Calculated properties

[DFT-PBEsol] CdSiO3 (space group P21/c): computed energy gap = 2.63 eV [expt.: band gap = 5.1 eV (powder, 10 K, synchrotron UV-VUV luminescence excitation edge)]
[B3LYP] BaLa2In2Se7 (space group Pbam), on the r2SCAN+rVV10 structure: computed energy gap = 1.87 eV
[RPBE] monoclinic SbTeI (antimony telluroiodide) (space group C2/m, No. 12) (remark: it relaxed far from the starting structure): computed energy gap = 1.10 eV [expt.: SbTeI (phase not stated): optical gap = 1.25 eV (along c, light polarised E parallel to c)]
[PBE0] Li2B4O7 (space group I41cd): computed energy gap = 8.27 eV [expt.: optical gap = 7.3 eV (absorption edge)]
[AM05] orthorhombic CsVO3 (caesium metavanadate) (space group Pbcm, No. 57) (remark: it relaxed far from the starting structure): computed energy gap = 2.99 eV [expt.: optical gap = 3.4 eV (absorption edge, approximate)]
[r2SCANh] diamond (carbon), on the r2SCAN structure: computed energy gap = 5.07 eV [expt.: band gap = 5.5 eV (diamond)]
[rVV10] sulvanite Cu3NbS4 (space group P-43m): computed energy gap = 1.59 eV
[QSGW with the vertex] rhombohedral cesium germanium trichloride, on the r2SCAN+rVV10 structure: computed energy gap = 3.64 eV
[G0W0 from r2SCAN, plus r2SCAN's shift by spin-orbit coupling] zinc-blende aluminum arsenide, on the r2SCAN structure: computed energy gap = 2.36 eV [expt.: band gap = 2.16 eV]
[DFT-HSE06] Ag8SnSe6 (space group Pmn21), on the r2SCAN structure (remark: it relaxed far from the starting structure): computed energy gap = 0.84 eV [expt.: optical gap = 0.83 eV (β', 295 K, absorption edge)]
[DD-RSH-CAM with spin-orbit coupling] tetragonal Cs2Ag2TiS4 (space group P42/mcm, No. 132), on the r2SCAN+rVV10 structure: computed energy gap = 3.26 eV [expt.: optical gap = 2.44 eV (at an unstated temperature, from optical measurements)]
[optB88-vdW] orthorhombic Pb3(B3O7)(NO3) (space group Pnma, No. 62): computed energy gap = 2.99 eV